Simulation summary

Ba₂PCl (R3̄m, rhombohedral) | MACE-MPA-0 (machine-learned potential) | mean atomic volume: 35.8 Å³/atom; vs experiment: volume 35.15 Å³/atom (diffraction)
Ge (Ia3̄, cubic) | PET-OMAD-S (machine-learned potential) | mean atomic volume: 20.9 Å³/atom; vs experiment: Ge (Fd-3m): volume 22.64 Å³/atom (298 K, diffraction)
ordered Ba₀.₅Sr₀.₅Zr₀.₅Ti₀.₅O₃ (Pmm2, orthorhombic) | rigid-ion Morse (force field) (remark: doubtful) | mean atomic volume: 13.5 Å³/atom
ordered MgSn₀.₅Si₀.₅O₃ (Cc, monoclinic) | SevenNet-l3i5 (machine-learned potential) | mean atomic volume: 11.6 Å³/atom
Sr3Ca3Hg4 (Amm2) | DFT (PBE) | mean atomic volume: 31.6 Å³/atom
MoReS4 (Cm) | PBE+D3(BJ) | mean atomic volume: 17.1 Å³/atom
ordered GeS₁.₅Se₀.₅ (P1, triclinic) | DFT (LDA) | mean atomic volume: 22.7 Å³/atom
Ba₂Ca₂TiRuO₈ (Amm2, orthorhombic) | SevenNet-l3i5 (machine-learned potential) | mean atomic volume: 14.4 Å³/atom
Li2Ag2Cl3Br (R3m) | DFT (PBEsol) | mean atomic volume: 19.3 Å³/atom
ErPt₅ (Cmmm, orthorhombic) | DFT (PBEsol) | mean atomic volume: 17.7 Å³/atom
Na₄TeO₅ (P1̄, triclinic) | MACE-MPA-0 (machine-learned potential) | mean atomic volume: 13.0 Å³/atom; vs experiment: volume 11.88 Å³/atom (diffraction)
PbCdSSe (P6₃mc, hexagonal) | DFT (r2SCAN) | mean atomic volume: 28.8 Å³/atom
bunsenite (NiO) | DFT (PBE) (remark: not the ground state) | mean atomic volume: 9.3 Å³/atom; vs experiment: volume 9.08 Å³/atom (diffraction)
1T-SnSe₂ | PBE+D3(BJ) | mean atomic volume: 25.6 Å³/atom; vs experiment: volume 25.73 Å³/atom (diffraction)
ordered K₀.₇₅Na₀.₂₅Au₂ (P3m1, trigonal) | PET-MAD-S 1.6 (machine-learned potential) | mean atomic volume: 22.3 Å³/atom
GeCSn14 (F-43m) | DFT (r2SCAN) | mean atomic volume: 31.7 Å³/atom
La2MnCoSn2 (P-4m2) | DFT (PBE) | mean atomic volume: 25.2 Å³/atom
ordered Sn₀.₇₅Ge₀.₂₅S₁.₂₅Se₀.₇₅ (P1, triclinic) | SevenNet-l3i5 (machine-learned potential) | mean atomic volume: 25.0 Å³/atom
ordered MgS₀.₅Se₀.₅ (R3m, rhombohedral) | SevenNet-l3i5+D3(BJ) (machine-learned potential) | mean atomic volume: 24.0 Å³/atom
TiCuSb (P63/mmc) | MACE-MPA-0 (machine-learned potential) | mean atomic volume: 16.7 Å³/atom
NbTiN₂ (P4/mmm, tetragonal) | DFT (PBEsol) | mean atomic volume: 9.9 Å³/atom
KPt₂Se₃ (R3̄m, rhombohedral) | LAK | mean atomic volume: 26.4 Å³/atom
Hf₆TaWC₈ (I4/mmm, tetragonal) | PET-OMAD-S (machine-learned potential) | mean atomic volume: 11.7 Å³/atom
tetragonal AgInSe₂ | DFT (PBEsol) | mean atomic volume: 27.2 Å³/atom; vs experiment: volume 27.00 Å³/atom (diffraction)
In2TeSe (Cm) | r²SCAN+D3(BJ) | mean atomic volume: 32.8 Å³/atom
KHg₂ (Imma, orthorhombic) | DFT (PBEsol) | mean atomic volume: 30.3 Å³/atom; vs experiment: volume 30.55 Å³/atom (diffraction)
ordered Ga₀.₅Al₀.₅As (P3m1, trigonal) | PET-OMat-S+D3(BJ) (machine-learned potential) | mean atomic volume: 22.8 Å³/atom
zinc-blende AlP (F4̄3m, cubic) | GFN1-xTB (tight binding) | mean atomic volume: 21.5 Å³/atom
ordered Si₀.₇₅Ge₀.₂₅ (P4̄m2, tetragonal) | GFN1-xTB (tight binding) | mean atomic volume: 22.6 Å³/atom
SbAs (R3m) | MACE-MPA-0 (machine-learned potential) (remark: doubtful: it relaxed to a cell whose proportions differ from the given one's by over 8%) | mean atomic volume: 27.3 Å³/atom; vs experiment: SbAs (R-3m): volume 25.35 Å³/atom (diffraction)
SrTiO₃ (R3m, rhombohedral) | DFT (PBEsol) | mean atomic volume: 11.8 Å³/atom; vs experiment: SrTiO3 (Pm-3m): volume 11.91 Å³/atom (diffraction)
ordered Hf₀.₂₅Ti₀.₅Zr₀.₂₅O₂ (P422, tetragonal) | DFT (PBEsol) | mean atomic volume: 10.4 Å³/atom